Formula, Space group, System, Functional, Result, experiment
TaReO6, C2, -, r2SCAN+rVV10, density 7.27 g/cm^3; ΔE vs. competing phases 22 meV atom⁻¹; crystal binding energy relative to isolated atoms 6.45 eV/atom, -
hcp Tc, -, (10-11) surface plane, PBE, E_surf 2.81 J/m^2, -
orthorhombic Ag1 Ba1 Ir1 Sr1, "Pmmn, #59", -, PBE, V/N 31.1 Å^3/atom, -
monoclinic Be2 Se5 Zn3, "C2, #5", -, HSE06, E_f -0.88 eV/atom, -
Ta Σ5(210) GB + Al, -, -, PBE, energy change on solute segregation -0.948 eV per solute; embrittlement potency 0.098 eV per solute; ΔE_seg of the most weakly bound solute -0.948 eV; excess volume per GB area ΔV/A 0.857 angstrom, -
hexagonal Ga2 U1, "P6/mmm, #191", -, r2SCAN, E_f -0.39 eV/atom, "formation enthalpy = -121.2 kJ/mol (298.15 K, liquid gallium solution calorimetry)"
cubic Cu2 Te1, "Fm-3m, #225", -, HSE06+D3, theoretical bandgap energy 0.99 eV, Cu2 Te1 (phase not stated): optical gap = 1.08 eV
tetragonal As2 Ni2 Sr1, "I4/mmm, #139", -, r2SCAN, density 6.46 g/cm^3; ΔE vs. competing phases -10 meV atom⁻¹; crystal binding energy relative to isolated atoms 4.10 eV/atom; DOS at E_F 0.63 per eV per atom, -